Task: estimate the PET-MAD-S 1.6 (machine-learned potential) result for Ti4MoC2N3 in R3m.
Answer: elastic constant C44 162.9 GPa, Poisson's ratio (Hill average) 0.266, longitudinal speed of sound in a polycrystal 8.687 km/s, transverse speed of sound in a polycrystal 4.905 km/s and elastic Debye temperature 757.1 K

Task: estimate the PET-OMAD-S (machine-learned potential) result for intermetallic Al3Sn in P6_3/mmc.
Answer: elastic constant C44 4.88 GPa, Poisson's ratio (Hill average) 0.440, longitudinal speed of sound in a polycrystal 4.114 km/s, transverse speed of sound in a polycrystal 1.344 km/s and elastic Debye temperature 170.9 K

As measured, Ti (P63/mmc) has a plasma energy of 2.52 eV (Drude fit by eye to infrared optical constants), a Poisson's ratio of 0.32 (298 K), a longitudinal speed of sound of 6260 m/s (293 K) and a transverse speed of sound of 3.12 km/s.
Q: What does PBEsol give for Ti in Fm-3m?
A: The elastic constant C44 is 59.83 GPa, the Drude plasma energy (mean over directions) is 6.038 eV, the resistivity times mean free path, ρλ (mean over directions) is 5.258 10⁻¹⁶ Ω m², the Poisson's ratio (Hill average) is 0.352, the longitudinal speed of sound in a polycrystal is 5.893 km/s and the transverse speed of sound in a polycrystal is 2.819 km/s.

Q: What does PET-OMAD-S (machine-learned potential) give for Y2Sc2InN5 in R3m?
A: The elastic constant C44 is 100.0 GPa, the Poisson's ratio (Hill average) is 0.241, the longitudinal speed of sound in a polycrystal is 7.419 km/s, the transverse speed of sound in a polycrystal is 4.334 km/s and the elastic Debye temperature is 614.1 K.

Q: What does PET-OMat-S (machine-learned potential) give for tantalum niobium nitride (Ta2NbN3) in P-6?
A: The elastic constant C44 is 187.7 GPa.

In the lab, Cu (Fm-3m) shows a C44 of 75 GPa (cubic, single crystal, 298 K), a Poisson's ratio of 0.343 (rolled), a longitudinal speed of sound of 4700 m/s, or 4.7 km/s (typical value), a transverse speed of sound of 2.27 km/s (298 K) and a Debye temperature of 345 K (approximate).
Q: What does optB86b-vdW give for Cu (copper)?
A: The elastic constant C44 is 82.52 GPa, the Poisson's ratio (Hill average) is 0.341, the longitudinal speed of sound in a polycrystal is 4.929 km/s, the transverse speed of sound in a polycrystal is 2.424 km/s and the elastic Debye temperature is 357.0 K.

Q: What does PET-OMAD-S+D3(BJ) (machine-learned potential) give for In4AlAs5 in R3m?
A: The elastic constant C44 is 23.27 GPa, the Poisson's ratio (Hill average) is 0.312, the Vickers hardness (empirical estimate) is 4.001 GPa, the longitudinal speed of sound in a polycrystal is 4.225 km/s, the transverse speed of sound in a polycrystal is 2.208 km/s and the elastic Debye temperature is 247.3 K.

Task: estimate the PET-MAD-S 1.6 (machine-learned potential) result for AgPd6AuSn4 in P-3m1.
Answer: elastic constant C44 18.63 GPa, Poisson's ratio (Hill average) 0.407, longitudinal speed of sound in a polycrystal 3.624 km/s, transverse speed of sound in a polycrystal 1.438 km/s and elastic Debye temperature 187.2 K

Q: What does SevenNet-l3i5 (machine-learned potential) give for tantalum vanadium sulfide (TaVS2) in R-3m (remark: doubtful: it relaxed to a cell whose proportions differ from the given one's by over 8%)?
A: The elastic constant C44 is 41.95 GPa, the Poisson's ratio (Hill average) is 0.369, the longitudinal speed of sound in a polycrystal is 5.144 km/s, the transverse speed of sound in a polycrystal is 2.345 km/s and the elastic Debye temperature is 322.1 K.

Q: What does PET-OMat-S (machine-learned potential) give for intermetallic MoNi in P4/mmm?
A: The elastic constant C44 is 147.7 GPa, the Poisson's ratio (Hill average) is 0.327, the longitudinal speed of sound in a polycrystal is 5.964 km/s, the transverse speed of sound in a polycrystal is 3.022 km/s and the elastic Debye temperature is 427.6 K.

Task: estimate the MACE-MPA-0 (machine-learned potential) result for scandium aluminum nitride (Sc5AlN6) in R3 (remark: doubtful).
Answer: elastic constant C44 123.8 GPa, Poisson's ratio (Hill average) 0.306, longitudinal speed of sound in a polycrystal 8.421 km/s, transverse speed of sound in a polycrystal 4.456 km/s and elastic Debye temperature 632.5 K

Q: What does PBEsol give for Hg2SSe in P-4m2 (on the lattice of Cd2SSe)?
A: The elastic constant C44 is 14.72 GPa, the Poisson's ratio (Hill average) is 0.413, the longitudinal speed of sound in a polycrystal is 3.146 km/s, the transverse speed of sound in a polycrystal is 1.214 km/s and the elastic Debye temperature is 137.5 K.

When Ir (Fm-3m) is measured, the C44 is 256 GPa (single crystal, 300 K).
Q: What does PBEsol give for Ir (iridium)?
A: The elastic constant C44 is 286.8 GPa.

Task: estimate the MACE-MPA-0 (machine-learned potential) result for intermetallic Fe3Co2Ni in P-3m1.
Answer: elastic constant C44 68.06 GPa, Poisson's ratio (Hill average) 0.321, longitudinal speed of sound in a polycrystal 6.015 km/s, transverse speed of sound in a polycrystal 3.091 km/s and elastic Debye temperature 454.1 K

Task: estimate the PET-MAD-S 1.6 (machine-learned potential) result for gallium aluminum phosphide (GaAlP2) in P3m1.
Answer: elastic constant C44 40.29 GPa

Q: What does PET-OMat-S (machine-learned potential) give for scandium bismuth ruthenium oxide (ScBi2RuO6) in R3?
A: The elastic constant C44 is 57.01 GPa, the Poisson's ratio (Hill average) is 0.327, the longitudinal speed of sound in a polycrystal is 4.601 km/s, the transverse speed of sound in a polycrystal is 2.333 km/s and the elastic Debye temperature is 327.6 K.

Task: estimate the PBE result for scandium yttrium nitride (ScYN2) in P4/mmm.
Answer: elastic constant C44 138.6 GPa

Task: estimate the SevenNet-0 (machine-learned potential) result for strontium hafnium niobium oxide (Sr2HfNbO6) in P4/mmm.
Answer: elastic constant C44 54.37 GPa

Task: estimate the SevenNet-0 (machine-learned potential) result for intermetallic TaWRh3Co3 in P-4m2.
Answer: elastic constant C44 73.52 GPa, Poisson's ratio (Hill average) 0.384, longitudinal speed of sound in a polycrystal 4.700 km/s, transverse speed of sound in a polycrystal 2.042 km/s and elastic Debye temperature 288.7 K

Q: What does CHGNet 0.3.0 (machine-learned potential) give for magnesium cobalt oxide (MgCoO2) in P3m1 (remark: not the ground state)?
A: The elastic constant C44 is 30.56 GPa, the Poisson's ratio (Hill average) is 0.358, the longitudinal speed of sound in a polycrystal is 5.772 km/s, the transverse speed of sound in a polycrystal is 2.713 km/s and the elastic Debye temperature is 394.2 K.

Task: estimate the PET-OMAD-S (machine-learned potential) result for lithium antimonide (LiSb) in P4/mmm.
Answer: elastic constant C44 6.55 GPa, Poisson's ratio (Hill average) 0.336, longitudinal speed of sound in a polycrystal 3.422 km/s, transverse speed of sound in a polycrystal 1.702 km/s and elastic Debye temperature 206.2 K

Task: estimate the SevenNet-l3i5 (machine-learned potential) result for La2RuAlO6 in P4/mmm.
Answer: elastic constant C44 46.04 GPa

Q: What does PET-OMat-S+D3(BJ) (machine-learned potential) give for InGaS2 in P-6m2?
A: The elastic constant C44 is 9.26 GPa.

Task: estimate the PET-MAD-S 1.6 (machine-learned potential) result for tin silicide (SnSi3) in P-4m2.
Answer: elastic constant C44 52.08 GPa, Poisson's ratio (Hill average) 0.259, Vickers hardness (empirical estimate) 6.276 GPa, longitudinal speed of sound in a polycrystal 5.967 km/s, transverse speed of sound in a polycrystal 3.404 km/s and elastic Debye temperature 393.3 K

Task: estimate the PBEsol result for intermetallic InAl2Bi3 in I-4m2 (remark: doubtful).
Answer: elastic constant C44 24.92 GPa, Poisson's ratio (Hill average) 0.304, longitudinal speed of sound in a polycrystal 3.158 km/s, transverse speed of sound in a polycrystal 1.675 km/s and elastic Debye temperature 172.3 K

As measured, unstrained VB2 (P6/mmm) has a Debye temperature of 850 K (calorimetric, low-temperature specific heat).
Task: estimate the PET-OMat-S (machine-learned potential) result for VB2 (vanadium diboride) in P6/mmm (at the lattice parameters of TaB2).
Answer: elastic constant C44 105.5 GPa, Poisson's ratio (Hill average) 0.106, longitudinal speed of sound in a polycrystal 8.461 km/s, transverse speed of sound in a polycrystal 5.619 km/s and elastic Debye temperature 872.7 K

Q: What does PBE give for CdHgSeTe in P3m1?
A: The elastic constant C44 is 10.96 GPa, the Poisson's ratio (Hill average) is 0.347, the longitudinal speed of sound in a polycrystal is 2.929 km/s, the transverse speed of sound in a polycrystal is 1.417 km/s and the elastic Debye temperature is 147.4 K.

Q: What does MACE-MPA-0 (machine-learned potential) give for CdZn3O4 in P-4m2?
A: The elastic constant C44 is 46.32 GPa, the Poisson's ratio (Hill average) is 0.371, the longitudinal speed of sound in a polycrystal is 5.239 km/s, the transverse speed of sound in a polycrystal is 2.371 km/s and the elastic Debye temperature is 334.7 K.

Task: estimate the SevenNet-l3i5 (machine-learned potential) result for gold magnesium germanide (Au4MgGe) in P-6m2.
Answer: elastic constant C44 2.44 GPa and Poisson's ratio (Hill average) 0.475

Q: What does PET-OMAD-S+D3(BJ) (machine-learned potential) give for In2TeSe in R3m?
A: The elastic constant C44 is 12.39 GPa.

Task: estimate the PET-OMat-S (machine-learned potential) result for intermetallic MnFeCo3Ni3 in P4mm.
Answer: elastic constant C44 123.8 GPa, Poisson's ratio (Hill average) 0.296, longitudinal speed of sound in a polycrystal 5.625 km/s, transverse speed of sound in a polycrystal 3.030 km/s and elastic Debye temperature 451.3 K

Q: What does PET-MAD-S 1.6 (machine-learned potential) give for NaYSeTe in R3m?
A: The elastic constant C44 is 20.09 GPa, the Poisson's ratio (Hill average) is 0.227, the longitudinal speed of sound in a polycrystal is 3.716 km/s, the transverse speed of sound in a polycrystal is 2.207 km/s and the elastic Debye temperature is 238.4 K.